Crystal	Space group	Case	experiment	Functional	Remark	Maximum zone-center phonon frequency (no LO-TO splitting) [cm⁻¹]
NbMo	Imma	-	-	DFT-HSE06	without LO-TO splitting	259
Pd3Si2	R-3m	-	-	MACE-MPA-0 (machine-learned potential)	without LO-TO splitting	326
wurtzite SiGe	P63mc	strained +2.4% in shear between [11-20] and [0001]	Si0.5Ge0.5 (diamond-type random alloy, Fd-3m): highest zone-centre phonon 490 cm⁻¹ (film, 300 K, Raman scattering)	DFT-PBEsol	without LO-TO splitting	404
CsMg4P3	P4/mmm	-	-	DFT-PBEsol	without LO-TO splitting	358
IrCo7	Fm-3m	keeping the IrRh7 lattice	-	DFT-PBEsol	without LO-TO splitting	113
orthorhombic lanthanum yttrium oxide	Pnma	-	-	r2SCAN+D3(BJ)-ATM	without LO-TO splitting	612
MgPdZn2	I4/mmm	-	-	DFT-PBEsol	without LO-TO splitting	283
Sn2BiSbSe5	Cm	-	-	DFT-r2SCAN	without LO-TO splitting	179
YGe2	I4/mmm	-	-	DFT-r2SCAN	without LO-TO splitting	299
Ca6ZrSe8	Fm-3m	-	-	DFT-r2SCAN	without LO-TO splitting	263
CaHfN2	P4/nmm	-	-	PET-OMat-S (machine-learned potential)	without LO-TO splitting	731
MgHg3TeSe3	Cm	-	-	PET-OMat-S (machine-learned potential)	without LO-TO splitting	261
Ca2Ni3As	R-3m	-	-	DFT-PBEsol	without LO-TO splitting	244
Cu2GaTlS4	I-42m	-	-	DFT-PBEsol	without LO-TO splitting	353
orthorhombic MgSiN2	Pna21	-	highest zone-centre phonon 1026 cm⁻¹ (wurtzite-derived orthorhombic, powder, Raman)	DFT-PBEsol	without LO-TO splitting	946
open-framework silicon (Si24)	-	uniaxial ε_[010] = +1.6%, ε_⊥ = 0	unstrained Si (diamond cubic, Fd-3m): highest zone-centre phonon 520 cm⁻¹ (single crystal, micro-Raman)	spline MEAM (force field)	without LO-TO splitting	559